crystal & symmetry & system & experimental value & method & theoretical band gap [eV] \\
\hline
Na2AgBr3 & Immm & - & - & rMGGAC & 3.32 \\
PbSiS4 & I-4, no. 82 & at the lattice parameters of GeSiS4 & - & HSE06 & 2.01 \\
AgAl4 & R-3m, no. 166 & [11-20] axis strained uniaxially by -2% & - & HSE06 & 0.00 \\
Ti2Ni & I4/mcm, no. 140 & at the lattice parameters of Hf2Ni & - & r2SCAN+SOC & 0.00 \\
Y2Se3 & P21/m & on the lattice of Bi2Se3 & - & HISS & 2.60 \\
wolframite-type magnesium tungstate & P2/c, no. 13 & - & band gap 4.06 eV (wolframite, monoclinic) & TM & 3.32 \\
FeB-type titanium monosilicide & - & -0.5% equibiaxial strain in (001) & unstrained TiSi (Pnma): band gap 0 eV (metallic, no gap) & MGGAC & 0.00 \\
Zn3CdS4 & P-43m, no. 215 & - & Cd0.25Zn0.75S (alloy, P63mc): band gap 3.2 eV (film, optical absorption) & HISS & 3.46 \\
La2PdZnAs2O2 & P-4m2 & +1.6% uniaxial strain along [100] & - & HSE06 & 0.00 \\
CaCo2Si2 & I4/mmm, no. 139 & at the lattice parameters of CaAg2Si2 & - & TM & 0.00 \\
Rb2MgGeTe4 & I-42m & -0.8% biaxial strain in the (100) plane & - & B3LYP & 1.98 \\
NiPd3Ag & C2/c, no. 15 & - & - & BLYP & 0.00 \\
Cd2Si2P3Bi & C2, no. 5 & - & - & HSE06 & 1.18 \\
RuCuNiAl3 & P3m1, no. 156 & - & - & HSE06 & 0.00 \\
CaLaNO & R3m & on the lattice of SrLaNO & - & HSE06 & 3.08 \\
HP3-silicon disulfide & - & - & - & evGW0@r2SCAN & 4.81 \\
Fe2GaV & Fm-3m & -1.5% biaxial strain in the (001) plane & - & HSE06 & 0.98 \\
Mn2Al2Ge & P-3m1 & - & - & HSE06 & 0.00 \\
Mo2STe3 & P-3m1, no. 164 & -3% equibiaxial strain in (0001) & - & LDA (VWN) & 0.00 \\
NaAlSe2 & I4/mcm & - & - & PBEsol & 2.22 \\
Y2Ga2Al3As7 & R3m, no. 160 & - & - & PBEsol & 0.81 \\
NbCu3 & P4/nmm & - & - & HSE06 & 0.00 \\
Mg4AsPN6 & Cm, no. 8 & - & - & HSE06 & 4.51 \\
orthorhombic lanthanum lutetium oxide & - & [100] axis strained uniaxially by -2% & LaLuO3 (Pnma): optical gap 5.6 eV (at an unstated temperature, on a single crystal) & r2SCAN+SOC & 4.39 \\